Calculated properties

WC predicts that yttrium gold oxide (Y2AuO4) (space group #139) has a K0 of 150 GPa. PET-MAD-S 1.6 (machine-learned potential) gives stannite Cu2ZnGeSe4 (space group I-42m) a cell volume per atom of 22 Å³ per atom. Experiment gives Cu2ZnGeSe4 (I-42m) a volume of 21.73 Å³/atom (diffraction).